DFT results

| Compound | Symmetry | Functional | Bulk modulus [GPa] | experiment |
|---|---|---|---|---|
| NiO | No. 225 | RPBE | 173 | bulk modulus = 170.4 GPa (rhombohedrally distorted rock salt, single crystal, single-crystal x-ray diffraction under pressure) |
| wurtzite BeO | - | vdW-DF-cx | 207 | bulk modulus = 240 GPa |
| Si$_2$ON$_2$ | No. 36 | PBE0 | 145 | - |
| cubic AlSb | - | r2SCAN+D4 | 57 | bulk modulus = 58 GPa (zincblende) |
| SrIn$_2$As$_2$ | No. 194 | HSEsol | 54 | - |
| C15 HfV$_2$ | No. 227 | LAK | 124 | bulk modulus = 117 GPa (sound velocity) |
| α-BeH$_2$ | No. 72 | HSE06+D3, Reuss's bound, as under hydrostatic pressure | 30 | - |
| B1 LiCl | - | PBE+D3 | 37 | bulk modulus = 35.4 GPa (4.2 K) |
| MnAl$_2$O$_4$ spinel | No. 227 | GGA-PBEsol | 191 | bulk modulus = 200 GPa (single crystal, Brillouin scattering) |
| Ni$_{31}$Si$_{12}$ | No. 150 | HSE06 hybrid DFT | 216 | - |
| scheelite-type PbWO$_4$ | - | r2SCAN+rVV10 | 81 | bulk modulus = 64 GPa (scheelite type, high-pressure unit-cell compression) |
| antifluorite Na$_2$S | - | PET-OMat, Reuss's bound at 300 K, on a structure that the potential relaxed and DFT didn't | 23 | bulk modulus = 49.4 GPa (antifluorite) |